When a Cu atom occupying a Mg lattice site (Cu_{Mg}) in magnesium lanthanum manganese oxide (MgLa2MnO6) (space group R-3, #148) (1 in every 4 substituted) is calculated with TPSSh, the theoretical widest gap near the Fermi level is 0.850 eV, the theoretical gap between filled and empty levels is 0.000 eV, the net spin moment of the cell is 13 μB and the largest spin moment on one atom is 2.769 μB.

We ran HSE06 on a Zn atom occupying a Cd lattice site (Zn_{Cd}) (next to 4 Te) in Cd3Hg2Se2Te3 (space group Cm, #8) (1 in every 9 substituted) and found that its theoretical widest gap near the Fermi level is 0.733 eV and its theoretical gap between filled and empty levels is 0.733 eV.

When a Hf atom occupying a Mg lattice site (Hf_{Mg}) in antifluorite Mg2Ge (1 in every 16 substituted) is calculated with LDA+SOC, the theoretical widest gap near the Fermi level is 0.361 eV and the theoretical gap between filled and empty levels is 0.000 eV. In the lab, undoped Mg2Ge (Fm-3m) shows a band gap of 0.53 eV (300 K, indirect).

We ran r2SCAN on Ba substituting for K in KV3O8 (space group P21/m) (1 in 4) and found that its theoretical widest gap near the Fermi level is 2.062 eV and its theoretical gap between filled and empty levels is 0.205 eV. When undoped KV3O8 (P21/m) is measured, the band gap is 1.91 eV (powder, diffuse reflectance).

When a 2D sheet of Hf2Zr3S7Se3 is calculated with HSE12s, the theoretical widest gap near the Fermi level is 1.605 eV and the theoretical gap between filled and empty levels is 1.605 eV.

We ran HSE06 on a Si atom occupying a N lattice site (Si_{N}) (site 3 of 3) in calcium lanthanum tantalum nitride (Ca2LaTaN4) (space group Pmn21, #31) (1 in every 16 substituted) and found that its theoretical widest gap near the Fermi level is 1.280 eV, its theoretical gap between filled and empty levels is 0.902 eV, its net spin moment of the cell is 1 μB and its largest spin moment on one atom is 0.299 μB.

When a neutral As monovacancy (V_{As}) (site 2 of 6) in Ga3Al4PAs6 (space group Cm, #8) (28 atoms per supercell) is calculated with HSE06, the theoretical widest gap near the Fermi level is 0.721 eV and the theoretical gap between filled and empty levels is 0.000 eV.

We ran HSE06 on a neutral Cd-on-Zn antisite in Mg2CdZnO4 (space group Cm) (32-atom cell) and found that its theoretical widest gap near the Fermi level is 2.635 eV and its theoretical gap between filled and empty levels is 2.635 eV.

When Se substituting for O in delafossite CuAlO2 (space group R-3m) (1 in 14) is calculated with WC, the theoretical widest gap near the Fermi level is 1.216 eV and the theoretical gap between filled and empty levels is 1.216 eV.

When Se substituting for P in Ga3Al3N4P2 (space group P-4m2) (1 in 8) is calculated with MGGAC (remark: doubtful), the theoretical widest gap near the Fermi level is 1.029 eV.

When a neutral I monovacancy (V_{I}) (14-fold site) in indium lead iodide (InPb2I5) (space group Fmmm, #69) (32 atoms per supercell) is calculated with r2SCAN, the theoretical widest gap near the Fermi level is 2.139 eV and the theoretical gap between filled and empty levels is 0.000 eV.

When magnesium cadmium tin oxide (Mg3CdSn2O8) (space group Imm2, #44) is calculated with HSE06, the theoretical widest gap near the Fermi level is 3.702 eV and the theoretical gap between filled and empty levels is 3.702 eV.

We ran r²SCAN+D3(BJ) on I substituting for S (site 7 of 8) in TiSn3S8 (space group P3m1) (1 in 24) (remark: doubtful: the moment doesn't fit the electron count, so bands are partly filled on this k-mesh) and found that its theoretical widest gap near the Fermi level is 0.399 eV and its theoretical gap between filled and empty levels is 0.000 eV.

We ran DD-r²SCANH on a H atom occupying an O lattice site (H_{O}) in alpha-TeO2 (1 in every 16 substituted) (remark: doubtful) and found that its theoretical widest gap near the Fermi level is 1.933 eV. In experiments on undoped TeO2 (P43212), the band gap is 3.69 eV (powder, 295 K, diffuse reflectance).

When a N atom occupying an O lattice site (N_{O}) (next to 2 U) in potassium barium uranium oxide (K4BaU3O12) (space group Im-3m, #229) (1 in every 24 substituted) is calculated with HSE06, the theoretical widest gap near the Fermi level is 1.562 eV, the theoretical gap between filled and empty levels is 1.500 eV, the net spin moment of the cell is 1 μB and the largest spin moment on one atom is 0.566 μB.

We ran DD-PBE0 on an Ag atom occupying a Sr lattice site (Ag_{Sr}) in strontium scandium rhodium oxide (Sr3ScRhO6) (space group R-3c, #167) (1 in every 12 substituted) (remark: doubtful: the run may have ended in a false, metastable or unconverged electronic or spin state) and found that its theoretical widest gap near the Fermi level is 3.444 eV and its theoretical gap between filled and empty levels is 0.000 eV.

When P substituting for O (site 6 of 6) in Lu4Hf3O12 (space group P-1) (1 in 24) is calculated with r²SCAN0 (remark: doubtful), the theoretical widest gap near the Fermi level is 2.957 eV.

We ran PBEsol on a neutral Si monovacancy (V_{Si}) (next to 4 Si) in a sheet of Si2Se (24 atoms per supercell) and found that its theoretical widest gap near the Fermi level is 0.255 eV and its theoretical gap between filled and empty levels is 0.255 eV.

We ran revTPSS on orthorhombic BeSiN2 (space group Pna21, #33) and found that its theoretical widest gap near the Fermi level is 5.044 eV and its theoretical gap between filled and empty levels is 5.044 eV.

When a Co atom occupying a Hg lattice site (Co_{Hg}) in copper mercury tin sulfide (Cu2HgSnS4) (space group I-42m, #121) (1 in every 4 substituted) is calculated with HISS, the theoretical widest gap near the Fermi level is 1.544 eV, the theoretical gap between filled and empty levels is 1.544 eV, the net spin moment of the cell is 3 μB and the largest spin moment on one atom is 2.651 μB. Experiment gives undoped Cu2HgSnS4 (I-42m) a band gap of 0.83 eV (powder, UV/Vis/NIR diffuse reflectance).

We ran GW (G0W0 from r²SCAN) on Sc2Zn2O5 (space group P-3m1) and found that its theoretical widest gap near the Fermi level is 4.586 eV and its theoretical gap between filled and empty levels is 4.586 eV.

We ran PBEsol on Zn2SiO5 (space group Cm, #8) and found that its theoretical widest gap near the Fermi level is 2.237 eV and its theoretical gap between filled and empty levels is 2.237 eV.

We ran N12 on a N atom occupying an O lattice site (N_{O}) (next to 2 Ge) in YAlGeO5 (space group Pbam, #55) (1 in every 20 substituted) and found that its theoretical widest gap near the Fermi level is 3.449 eV and its theoretical gap between filled and empty levels is 0.435 eV.

We ran LDA on a Sb atom occupying a Se lattice site (Sb_{Se}) (site 1 of 4) in zinc gallium selenide (Zn3Ga2Se6) (space group R3, #146) (1 in every 18 substituted) and found that its theoretical widest gap near the Fermi level is 0.513 eV and its theoretical gap between filled and empty levels is 0.000 eV.

We ran PBE0-1/3 on tin germanide (SnGe11) (space group P31m, #157) and found that its theoretical widest gap near the Fermi level is 1.513 eV and its theoretical gap between filled and empty levels is 1.513 eV.

When S substituting for Se in MgIn2Se4 (space group I-42m) (12.5% S) is calculated with DD-RSH-CAM (remark: doubtful: differences from other cells or methods may come from unequal k-meshes, smearings or other settings), the theoretical widest gap near the Fermi level is 2.458 eV and the theoretical gap between filled and empty levels is 2.458 eV.

When a neutral H monovacancy (V_{H}) in Ba8Sb4OH2 (space group I4/mmm, #139) (30 atoms per supercell) is calculated with r2SCAN, the theoretical widest gap near the Fermi level is 0.450 eV and the theoretical gap between filled and empty levels is 0.314 eV.

When Te substituting for S in Li2PbSnS2Se2 (space group C2) (1 in 8) is calculated with vdW-DF2, the theoretical widest gap near the Fermi level is 1.605 eV and the theoretical gap between filled and empty levels is 1.605 eV.

We ran HISS on a neutral Cl monovacancy (V_{Cl}) (1-fold site) in ICl (space group Cm, #8) (32 atoms per supercell) and found that its theoretical widest gap near the Fermi level is 2.016 eV, its theoretical gap between filled and empty levels is 0.751 eV, its net spin moment of the cell is 1 μB and its largest spin moment on one atom is 0.419 μB.

When a Nb atom occupying a vanadium lattice site (Nb_{V}) in rubidium vanadium nitride (RbVN2) (space group Fd-3m, #227) (dopant: Nb, 25%) is calculated with HSE06, the theoretical widest gap near the Fermi level is 1.565 eV and the theoretical gap between filled and empty levels is 1.565 eV.

We ran HSE06 on a Fe atom occupying an Al lattice site (Fe_{Al}) in rhombohedral BiAlO3 (space group R3c, #161) (1 in every 8 substituted) and found that its theoretical widest gap near the Fermi level is 3.474 eV, its theoretical gap between filled and empty levels is 3.474 eV, its net spin moment of the cell is 5 μB and its largest spin moment on one atom is 4.202 μB.

When a neutral O monovacancy (V_{O}) (next to 1 Mn and 1 Ta) in barium manganese tantalum oxide (Ba4MnTaO8) (space group Cmmm, #65) (28 atoms per supercell) is calculated with PBEsol (remark: doubtful: the moment doesn't fit the electron count, so bands are partly filled on this k-mesh), the theoretical widest gap near the Fermi level is 0.477 eV and the theoretical gap between filled and empty levels is 0.000 eV.